Simulation summary

Formula, Symmetry, System, Method, Result, experimental value
Mg3SrSiN4, I4_1/a, structure relaxed at the r²SCAN level, DD-r2SCANH with spin-orbit coupling, calculated least direct gap 4.95 eV, -
rock-salt vanadium monoxide, Fm-3m, -, vdW-DF3-opt2, spin moment of V 1.70 μB, -
alpha-Ti, P63/mmc, -, MS2, elastic constant C33 212 GPa; elastic constant C44 58.2 GPa; elastic constant C66 60.9 GPa, "C33 = 180.7 GPa (single crystal, 300 K), C44 = 47 GPa (hcp alpha, single crystal, ultrasonic), C66 = 35.2 GPa (hexagonal, single crystal, 298 K)"
CdI2-type zirconium diselenide, -, -, MS2, lattice constant a 3.783 Å; lattice constant c 6.467 Å, "a = 3.798, c = 6.192 Å (hexagonal)"